Simulation summary

Q: What does DFT-PBEsol give for BaLa2Zr in P-6m2?
A: The energy of formation is 0.23 eV per atom.

Task: estimate the GW (G₀W₀@PBEsol) result for cubic calcium zirconate in Pm-3m, no. 221.
Answer: calculated smallest direct gap 5.344 eV

Task: estimate the DFT-PBE result for Pb3Si3Sn2 in R3m, no. 160.
Answer: volume 29.6 Å³ per atom

Task: estimate the SevenNet-l3i5 (machine-learned potential) result for YScAl2N4 in Pmm2 (-1% biaxial strain in the (001) plane).
Answer: volume 10.8 Å³ per atom

Task: estimate the DFT (r2SCAN) result for eitelite C2MgNa2O6 (external pressure of 7.5 GPa).
Answer: mean electron mass 1.29 electron masses

Task: estimate the vdW-DF-C09 result for O6SnSr2Zr in Amm2, no. 38 (external pressure of 8 GPa).
Answer: mean electron mass 0.32 electron masses

Q: What does DFT-PBEsol give for a 2D form of BN (boron nitride)?
A: The lowest optical phonon at the zone centre (negative if imaginary) is 801.5 cm⁻¹.

Q: What does EAM (force field) give for Ni3Al in Fm-3m (at 12 GPa) (remark: without LO-TO splitting)?
A: The top optical phonon is 382 cm⁻¹.

Q: What does RPBE give for cubic potassium hexaiodoplatinate?
A: The calculated smallest direct gap is 0.479 eV.
Measurements on K2PtI6 (P4/mnc) find an optical gap of 1.36 eV (powder).

Task: estimate the DFT (r2SCAN) result for Hf3O4Si in Imm2, no. 44.
Answer: density of states within about 0.2 eV of the Fermi level 0.373 states/eV per atom

Task: estimate the CHGNet 0.3.0 (machine-learned potential) result for CdS in P63mc.
Answer: volume 26.2 Å³ per atom
As measured, CdS (F-43m) has a volume of 24.81 Å³/atom (diffraction).

Task: estimate the hybrid DFT (HSE06) result for AlAsInP in Pmm2, no. 25 (uniaxially strained by +2% along [100]).
Answer: calculated smallest direct gap 1.867 eV

Task: estimate the DFT-PBE result for Cd4Hg2SSe5 in P3m1, no. 156 (uniaxially strained by +1% along [0001]).
Answer: energy relative to the unstrained cell 0.485 meV/atom and uniaxial stress, positive in tension 0.586 GPa

Q: What does DFT-PBEsol give for Ba2NdO6Sb in R-3, no. 148?
A: The net moment is 0.30 μB per atom.

Task: estimate the DFT (r2SCAN) result for Al5Ta in P6322, no. 182.
Answer: energy of formation -0.19 eV per atom

Q: What does DFT (LDA) give for ordered Cd0.5Zn0.5S in P3m1, no. 156 (P3m1 atomic arrangement with 25% mixed pairs)?
A: The calculated band gap is 1.44 eV.